Nb2AsP [#44] by DFT-PBEsol → K_0 190 GPa
GeSSe [#156] by PBE+D3(BJ) → K_0 41 GPa
Hf2ZrN2 [#10] by PET-MAD-S 1.6 (machine-learned potential) → K_0 174 GPa
CsRb3Br2I2 [#107] by PET-OMat-S (machine-learned potential) → K_0 12 GPa
As4S3Se3 [Cm] by MACE-MPA-0+D3(BJ) (machine-learned potential) → K_0 24 GPa
Fe2TeSe3 [Pm] by PET-OMat-S (machine-learned potential) → K_0 128 GPa
IrCu5Al4 [#12] by PET-OMat-S (machine-learned potential) → K_0 121 GPa
Zn5S4Se [#160] by SevenNet-l3i5+D3(BJ) (machine-learned potential) → K_0 74 GPa
NiIrSi2 [#31] by PET-OMat-S (machine-learned potential) → K_0 186 GPa
Sn2Ge3Si3 [#156] by DFT-PBEsol → K_0 65 GPa
magnesium metasilicate [#12] by MACE-MPA-0 (machine-learned potential) → K_0 124 GPa; vs experimental value: MgSiO3 (orthorhombic distorted perovskite, Pnma): bulk modulus = 251 GPa (single crystal, 300 K, single-crystal XRD in DAC)
Ca2WMoO8 [#82] by PET-OMat-S (machine-learned potential) → K_0 74 GPa
PbSbAsO6 [#149] by SevenNet-l3i5 (machine-learned potential) → K_0 99 GPa
Pd4SiGe3 [Pm] by PET-MAD-S 1.6 (machine-learned potential) → K_0 126 GPa
sodium selenide [#139] by SevenNet-l3i5+D3(BJ) (machine-learned potential) → K_0 29 GPa
AlIn5PAs5 [#6] by PET-MAD-S 1.6 (machine-learned potential) → K_0 59 GPa